Computed values

1. TiCrP$_{8}$ (titanium chromium phosphide) (C2, monoclinic): DFT-PBEsol average volume per atom 15.5 Å³ per atom
2. Ga$_{2}$HgSe$_{2}$Te$_{2}$ (C2, monoclinic): hybrid DFT (HSE06) average volume per atom 29.5 Å³ per atom
3. Ba$_{12}$Al$_{2}$Zn intermetallic (I4/m, tetragonal): hybrid DFT (HSE06) average volume per atom 52.9 Å³ per atom
4. BaMgGe (barium magnesium germanide) (Cmcm, orthorhombic): DFT-PBEsol average volume per atom 29.6 Å³ per atom [experimental value: BaMgGe (P4/nmm): volume 28.42 Å³/atom (diffraction)]
5. Mg$_{2}$Rh intermetallic (Cmcm, orthorhombic): PET-OMAD-S (machine-learned potential) average volume per atom 16.2 Å³ per atom
6. Sc$_{3}$Y$_{5}$C$_{2}$N$_{2}$S$_{4}$ (Cm, monoclinic): hybrid DFT (HSE06) average volume per atom 16.9 Å³ per atom
7. CrCo$_{4}$ intermetallic (I4/m, tetragonal): MEAM (force field) average volume per atom 11.1 Å³ per atom
8. Zr$_{8}$Au intermetallic (I4/mmm, tetragonal): DFT (r2SCAN) average volume per atom 22.3 Å³ per atom
9. IrPd$_{2}$Ge$_{4}$ (iridium palladium germanide) (P$\bar{1}$, triclinic): DFT (r2SCAN) average volume per atom 16.7 Å³ per atom
10. CaNi$_{2}$Ga intermetallic (P6$_{3}$/mmc, hexagonal): r2SCAN+rVV10 average volume per atom 17.5 Å³ per atom
11. Hf$_{2}$Pt$_{3}$ intermetallic (I4/mmm, tetragonal): DFT (r2SCAN) average volume per atom 17.6 Å³ per atom
12. TiTaIr$_{2}$Co$_{4}$ intermetallic (Pmm2, orthorhombic): MACE-MPA-0 (machine-learned potential) average volume per atom 12.9 Å³ per atom
13. Ba4Sr8Mg3In (I4mm): DFT-PBEsol average volume per atom 45.2 Å³ per atom
14. D019 AlTi$_{3}$: r2SCAN+D3(BJ)-ATM average volume per atom 16.3 Å³ per atom [experimental value: volume 16.72 Å³/atom (300 K, diffraction)]
15. FeCaO$_{2}$Cl (C2/m, monoclinic): CHGNet 0.3.0 (machine-learned potential) average volume per atom 16.9 Å³ per atom [experimental value: volume 16.21 Å³/atom (diffraction)]
16. Hf$_{3}$Ti$_{2}$In$_{3}$ intermetallic (P6$_{3}$/mcm, hexagonal): DFT (r2SCAN) average volume per atom 20.7 Å³ per atom
17. InAlBaPo$_{4}$ (I222, orthorhombic): PET-MAD-S 1.6 (machine-learned potential) average volume per atom 39.6 Å³ per atom
18. Nb2TiMoC4 (I-4m2): PET-MAD-S 1.6 (machine-learned potential) average volume per atom 10.8 Å³ per atom
19. YbAl2Si2 (P-3m1): PET-OMat-S (machine-learned potential) (remark: doubtful: it relaxed to a cell whose proportions differ from the given one's by over 8%) average volume per atom 19.6 Å³ per atom
20. RbLiTe (rubidium lithium telluride) (P4/nmm, tetragonal): DFT-PBEsol average volume per atom 31.3 Å³ per atom
21. AuIn$_{4}$Sb (gold indium antimonide) (R$\bar{3}$m, rhombohedral): DFT-PBEsol average volume per atom 26.8 Å³ per atom
22. Tl$_{3}$AgH$_{4}$ (thallium silver hydride) (Imm2, orthorhombic): DFT-PBEsol average volume per atom 16.6 Å³ per atom
23. monoclinic BaAgAsTe3 (P2_1/m): hybrid DFT (HSE06) average volume per atom 31.3 Å³ per atom
24. Al$_{2}$Ga$_{4}$AsSb$_{5}$ (C2, monoclinic): hybrid DFT (HSE06) average volume per atom 28.0 Å³ per atom
25. MgWRh$_{2}$ intermetallic (P4/mmm, tetragonal): DFT-PBEsol average volume per atom 14.7 Å³ per atom
26. Co$_{2}$Zn$_{2}$SnSi (cobalt zinc tin silicide) (Amm2, orthorhombic): DFT-PBEsol average volume per atom 15.0 Å³ per atom
27. MgHgGePbP$_{4}$ (I$\bar{4}$, tetragonal): DFT-PBEsol average volume per atom 24.2 Å³ per atom
28. Nb$_{2}$WRh$_{3}$Al$_{6}$ intermetallic (Cmmm, orthorhombic): hybrid DFT (HSE06) average volume per atom 14.5 Å³ per atom
29. hcp Y (P63/mmc): DFT-PBEsol average volume per atom 31.4 Å³ per atom [experimental value: volume 33.01 Å³/atom (diffraction)]
30. In2Al5GaSe4S4 (Cm): rVV10 average volume per atom 25.0 Å³ per atom
31. Hf3Zr3GaBi2 (P-62m): DFT-PBEsol average volume per atom 21.7 Å³ per atom
32. Zr$_{5}$CdPb$_{3}$ intermetallic (P6$_{3}$/mcm, hexagonal): DFT (r2SCAN) average volume per atom 22.8 Å³ per atom